Sn4N in Cmce by MACE-MPA-0 (machine-learned potential) => volume per atom 23.3 A^3/atom
FeSn4 in P4/mcc by MS1 => volume per atom 22.1 A^3/atom
RbHSe in P21/m by BEEF-vdW => volume per atom 31.9 A^3/atom
orthorhombic Al6Mn, -1.6% uniaxial deformation along [010] by PET-OMat-S (machine-learned potential) => volume per atom 15.2 A^3/atom
Sc5SiSe4S in C2/m, -1% biaxial strain in the (001) plane by DFT-PBEsol => volume per atom 20.5 A^3/atom
TiW2ZrC4 in C2/m, (001) plane strained biaxially by +1.6% by DFT-r2SCAN => volume per atom 11.2 A^3/atom
ZrTiSe4 in P2/m, -3% uniaxial strain along [010] by rVV10 => volume per atom 23.9 A^3/atom; vs measured: unstrained ZrTiSe4 (P2/m): volume = 23.13 Å³/atom (diffraction)
Cd5Ag in I4/mcm by HSEsol => volume per atom 21.3 A^3/atom
Ga2CdGeAs4 in I-42m by DFT-r2SCAN => volume per atom 24.0 A^3/atom
Cu21Ir2Al in P2/m by HSE12 => volume per atom 12.3 A^3/atom
Co2RbSe2 in I4/mmm by DFT (LDA) => volume per atom 18.9 A^3/atom
In2BP2As in I-4m2 by DFT-r2SCAN => volume per atom 21.2 A^3/atom
Na2Zn2GeSn in P-6m2 by BEEF-vdW => volume per atom 22.6 A^3/atom
SnAl2ZnO6 in R3, ordered, space group R3, 23% unlike pairs by DFT-r2SCAN => volume per atom 9.9 A^3/atom
Bi2SrO6 in P-31m by SevenNet-0 (machine-learned potential) => volume per atom 16.6 A^3/atom; vs measured: volume = 15.77 Å³/atom (diffraction)
Ga2FeTi6 in P-62m by MACE-MPA-0 (machine-learned potential) => volume per atom 15.8 A^3/atom